Simulation summary

As measured, unstrained MnCo2Ga (L21 full Heusler, Fm-3m) has a Debye temperature of 360 K (single crystal, calorimetric, specific heat). When MnCo$_2$Ga (Fm$\bar{3}$m, No. 225) (at the lattice parameters of MnCo$_2$Sb) is calculated with PBEsol, the Debye characteristic temperature from elastic data is 380.4 K.
We ran LAK on TaHf$_3$C$_3$Sn (P3m1, No. 156) (under 6 GPa) and found that its density of states N(E) averaged over approximately E$_F$ ± 0.2 eV is 0.391 states/eV per atom.
When La$_2$RuTiO$_6$ (Fm$\bar{3}$m, No. 225) (under 15 GPa) is calculated with PBE0, the computed band gap E$_g$ is 1.7 eV.
Experiment gives unstrained CoSi (B20, P213) a density of 6.5 g/cm³. When FeSi-type cobalt monosilicide ((001)-plane biaxial strain: +0.5%) is calculated with PBEsol, the mass density is 6.750 g/cm³, the ⟨d$_{NN}$⟩ is 2.309 Å, the min. Si–1NN distance is 2.309 Å, the first-shell Si bond distance (max.) is 2.736 Å and the (001) out-of-plane strain is -0.387 %.
We ran PBEsol on ordered Cd$_{0.5}$Hg$_{0.5}$Se$_{0.5}$Te$_{0.5}$ (P3m1, No. 156) and found that its atomic volume is 31 Å³ per atom.
We ran PET-OMAD-S (machine-learned potential) on BiIn$_3$Se$_2$Te$_4$ (Imm2, No. 44) and found that its frequency of the lowest Γ-point optical mode (negative values denote imaginary frequencies) is 25.22 cm^-1.
When ordered In$_{0.6}$Al$_{0.4}$As$_{0.6}$P$_{0.4}$ (R3m, No. 160) is calculated with r2SCAN, the direction-averaged hole mass m$_h$ (harmonic mean) is 0.188 mₑ.
When NbTa$_2$MoC$_4$ (Cmm2, No. 35) is calculated with PBEsol, the density of states N(E) averaged over approximately E$_F$ ± 0.2 eV is 0.684 states/eV per atom.
We ran PBEsol on ordered Sn$_{0.5}$Ge$_{0.5}$ (P6$_3$mc, No. 186) and found that its atomic volume is 29 Å³ per atom.
When MgSnCSe (R3m, No. 160) is calculated with LDA, the frequency of the lowest Γ-point optical mode (negative values denote imaginary frequencies) is 98.48 cm^-1.
We ran PBEsol on TaW2 (Fmmm) (-2% uniaxial strain along [100]) and found that its first-shell Ta bond distance (max.) is 2.775 Å and its average strain perpendicular to the loading direction is 0.627 %.
We ran RPBE on Nb$_2$Ru$_3$Co$_3$ (P$\bar{4}$m2, No. 115) (remark: doubtful: it includes the strain energy of another functional's geometry) and found that its E$_f$ is -0.1 eV per atom.
We ran PET-OMat-S+D3(BJ) (machine-learned potential) on ordered WSe$_{1.5}$Te$_{0.5}$ (P$\bar{6}$m2, No. 187) (P3m1 site ordering, fraction of unlike pairs = 15%) and found that its E$_f$ is -0.4 eV per atom.
When CsKMgTe$_2$ (P$\bar{4}$m2, No. 115) is calculated with PBEsol, the static dielectric constant is 8.
We ran LDA on Al$_6$PAs$_2$Sb$_3$ (P3m1, No. 156) ((0001)-plane biaxial strain: +2.25%) and found that its direction-averaged hole mass m$_h$ (harmonic mean) is 0.243 mₑ, its E$_{strain}$ is 10.47 meV atom⁻¹ and its average in-plane stress (tensile positive) is 2.904 GPa.
When a 2D sheet of ordered Hf$_{0.5}$Zr$_{0.5}$Se$_3$ is calculated with r2SCAN (remark: doubtful), the electron affinity χ is 5.0 eV.
We ran PBEsol on ordered BeCd$_2$Se$_{1.5}$Te$_{1.5}$ (P3m1, No. 156) and found that its computed band gap E$_g$ is 0.3 eV.
In experiments on unstrained TiO2 (anatase, I41/amd), the smallest direct gap is 3.98 eV (experiment quoted from earlier work). We ran GW (G0W0@PBE) on titanium dioxide (TiO$_2$) (Fd$\bar{3}$m, No. 227) ((001)-plane biaxial strain: +2.25%) and found that its computed smallest direct gap is 5.528 eV.
We ran rev-vdW-DF2 on ordered Sc$_{1.5}$Al$_{0.5}$BN$_3$ (Amm2, No. 38) (at the lattice parameters of Ga$_3$AlB$_2$N$_6$) (remark: doubtful) and found that its density of states N(E) averaged over approximately E$_F$ ± 0.4 eV is 0.125 states/eV per atom.
When InAgO (P-42m) is calculated with r2SCAN, the E$_f$ is -0.3 eV per atom.
We ran rSCAN on HfSiC$_2$ (R3m, No. 160) (remark: doubtful) and found that its direction-averaged hole mass m$_h$ (harmonic mean) is 1.124 mₑ.
We ran PBEsol on magnesium hafnate (MgHfO$_3$) (P4mm, No. 99) and found that its frequency of the lowest Γ-point optical mode (negative values denote imaginary frequencies) is 67.08 cm^-1.
We ran r2SCAN on HfZrS4 (Pmmn) and found that its computed band gap E$_g$ is 1.2 eV.
When RbMgCrF7 (Cmcm) is calculated with r2SCAN, the computed k-mesh bandgap (can be wider than the actual bandgap, values under 0.1 eV given as 0) is 1.63 eV.
As measured, unstrained Al (Fm-3m) has a volume of 16.60 Å³/atom (diffraction). When dhcp Al (P63/mmc) (+1% biaxial strain in the (0001) plane) is calculated with PBEsol, the atomic volume is 17 Å³ per atom.
When copper (Cu) ((110)-plane biaxial strain: +3%) is calculated with PBE (remark: doubtful), the E$_{strain}$ is 14.60 meV atom⁻¹.
When NaNiGe$_2$O$_6$ (C2/c, No. 15) is calculated with PBE+U, the E$_f$ is -1.8 eV per atom.
When ordered Cd$_{0.5}$Zn$_{0.5}$S$_{0.5}$Se$_{0.5}$ (P3m1, No. 156) is calculated with Stillinger-Weber (force field), the frequency of the lowest Γ-point optical mode (negative values denote imaginary frequencies) is 93.69 cm^-1.
When WReS2Se2 (P3m1) is calculated with PBE+D3(BJ), the density of states N(E) averaged over approximately E$_F$ ± 0.2 eV is 0.480 states/eV per atom.
We ran PBE on Cd3Se2Te (Immm) and found that its mass density is 6.847 g/cm³, its ⟨d$_{NN}$⟩ is 2.851 Å, its lattice constant a is 4.099 Å, its unit cell dimension b is 5.895 Å, its c-axis lattice parameter is 12.50 Å and its ⟨d$_{NN}$⟩ (Cd site, 6-fold coordination) is 2.933 Å.
When trigonal WVS₂Se₂ (P3m1) (biaxially strained by +2% in the (0001) plane) is calculated with LDA, the density of states N(E) averaged over approximately E$_F$ ± 0.2 eV is 0.440 states/eV per atom, the near-E$_F$ spin polarization is -29.07 % and the maximum local spin moment is 0.505 Bohr magnetons.
When Hf2V2Si3Ge (Pm) (+2.4% biaxial strain in the (001) plane) is calculated with r2SCAN (remark: doubtful), the E$_{strain}$ is 13.96 meV atom⁻¹.